Calculated properties

## PtSe in R3m, biaxial ε_∥ = +1%, (0001) plane
DFT (r2SCAN) results
remark: without LO-TO splitting
ω_max(Γ): 228 cm⁻¹

## LuPdCuSn in F-43m, same cell size and shape as ScPdCuSn
DFT (r2SCAN) results
remark: without LO-TO splitting
ω_max(Γ): 158 cm⁻¹

## KZn2BO3Cl2 in R32, biaxial ε_∥ = +0.75%, (0001) plane
SevenNet-l3i5 (machine-learned potential) results
remark: without LO-TO splitting
ω_max(Γ): 1197 cm⁻¹

## Au2CdGeS3Se in Cm
DFT (r2SCAN) results
remark: without LO-TO splitting
ω_max(Γ): 382 cm⁻¹

## AgCu in Pm-3m, same cell size and shape as PdCu
EAM (force field) results
remark: without LO-TO splitting
ω_max(Γ): 220 cm⁻¹

## Pb4SiGe3 in P3m1
DFT-PBEsol results
remark: without LO-TO splitting
ω_max(Γ): 322 cm⁻¹

## In5Al2P7 in R3m
DFT (r2SCAN) results
remark: without LO-TO splitting
ω_max(Γ): 454 cm⁻¹

## GeO2 in Ima2, +1% axial strain in the [100] direction
DFT-PBEsol results
remark: without LO-TO splitting
ω_max(Γ): 955 cm⁻¹
expt.: unstrained GeO2 (rutile, P42/mnm): highest zone-centre phonon = 870 cm⁻¹ (single crystal, nonpolarized backscattering Raman)